HfZnF6 (P-31c, trigonal); DFT (PBE); cell volume per atom: 14.8 Å3/atom
AuLuGe (F-43m, cubic); r2SCAN meta-GGA; cell volume per atom: 21.8 Å3/atom [lab value: AuLuGe (P63mc): volume 19.68 Å³/atom (diffraction)]
KAgCdTe2 (I-4m2); DFT (PBEsol); cell volume per atom: 29.9 Å3/atom
tetragonal CsO2; r2SCAN meta-GGA; cell volume per atom: 23.1 Å3/atom [lab value: volume 24.55 Å³/atom (diffraction)]
RuFeSr2O6 (P4/mmm, tetragonal); r2SCAN meta-GGA; cell volume per atom: 12.1 Å3/atom
Mn3Cu4As3 (Cmcm); r2SCAN+rVV10; cell volume per atom: 14.4 Å3/atom
CsFe2O3(OH) (P21); DFT (PBE); cell volume per atom: 18.1 Å3/atom
LaNiHgH2 (P63/mmc); r2SCAN meta-GGA; cell volume per atom: 14.8 Å3/atom
SnAlCsSe3 (Cmc21, orthorhombic); DFT (PBE); cell volume per atom: 33.4 Å3/atom
C3N3Cl9 (R3, rhombohedral); r2SCAN+D4; cell volume per atom: 25.5 Å3/atom
LuHTe (P-6m2, hexagonal); DFT (PBE); cell volume per atom: 18.4 Å3/atom
Sc4Ta3N5 (P-3m1); r2SCAN meta-GGA; cell volume per atom: 12.4 Å3/atom
TiAuCsSe3 (Cmcm, orthorhombic); r2SCAN+rVV10; cell volume per atom: 26.2 Å3/atom
Os3W2V3 (Pmm2, orthorhombic); r2SCAN meta-GGA; cell volume per atom: 14.4 Å3/atom
SnTh4I4 (Ibam, orthorhombic); r2SCAN+rVV10; cell volume per atom: 35.9 Å3/atom
MnVB2 (Pmc21, orthorhombic); r2SCAN meta-GGA; cell volume per atom: 8.8 Å3/atom
BaAg2Se2 (I4/mmm, tetragonal); r2SCAN meta-GGA; cell volume per atom: 25.1 Å3/atom
TlLiRb4O4 (I222, orthorhombic); r2SCAN meta-GGA; cell volume per atom: 20.1 Å3/atom
AgTcO5P (Pna21, orthorhombic); r2SCAN meta-GGA; cell volume per atom: 12.5 Å3/atom
VCrO3 (R3c, rhombohedral); DFT (PBE); cell volume per atom: 9.8 Å3/atom
RbBiF6 (R-3); PBE0; cell volume per atom: 18.4 Å3/atom [lab value: volume 16.93 Å³/atom (diffraction)]
Rh5Fe3 (Im-3m, cubic); r2SCAN meta-GGA; cell volume per atom: 13.7 Å3/atom
RhBa2Li (Fm-3m, cubic); r2SCANh; cell volume per atom: 30.1 Å3/atom
FeMnCu2S4 (I-42m, tetragonal); r2SCAN meta-GGA; cell volume per atom: 19.0 Å3/atom
CoCa4O5 (P3m1, trigonal); r2SCAN meta-GGA; cell volume per atom: 13.4 Å3/atom
CoCs4O2I2 (Immm, orthorhombic); r2SCAN+rVV10; cell volume per atom: 39.7 Å3/atom
ThNiSb (P-62m); r2SCAN meta-GGA; cell volume per atom: 22.7 Å3/atom
BePdAs (P4/nmm, tetragonal); r2SCAN meta-GGA; cell volume per atom: 14.1 Å3/atom
ZrFeCl6 (C2/c, monoclinic); r2SCAN+U; cell volume per atom: 27.1 Å3/atom [lab value: ZrFeCl6 (P-31c): volume 25.20 Å³/atom (diffraction)]
U2Mn3Si (P63/mmc), no spin; r2SCAN meta-GGA; cell volume per atom: 14.3 Å3/atom
BaAu4Al4 (I4/m); r2SCAN meta-GGA; cell volume per atom: 21.1 Å3/atom
CsTa3S6 (P-62m); r2SCAN+rVV10; cell volume per atom: 25.4 Å3/atom